{"formula": "α-lead(II) oxide", "case": "lead-site manganese (Mn_Pb), on 1 of 16 sublattice sites", "xc": "LC-ωPBE", "remark": "doubtful: the run may have ended in a false, metastable or unconverged electronic or spin state", "calculated largest eigenvalue gap in the neighborhood of the Fermi level [eV]": 5.347, "calculated ε(lowest unoccupied) − ε(highest occupied) [eV]": 5.347, "total spin moment ms of the cell [Bohr magnetons]": 3, "largest on-site spin moment [Bohr magnetons]": 2.719, "experimental value": "PbO (P4/nmm): band gap 1.94 eV (an indirect gap, at 300 K, by optical absorption, on a single crystal)"}
{"formula": "HfTiSSe3", "case": "neutral Ti-on-Hf antisite in a sheet, 36-atom cell", "xc": "DFT-HSE06", "calculated largest eigenvalue gap in the neighborhood of the Fermi level [eV]": 0.684, "calculated ε(lowest unoccupied) − ε(highest occupied) [eV]": 0.684}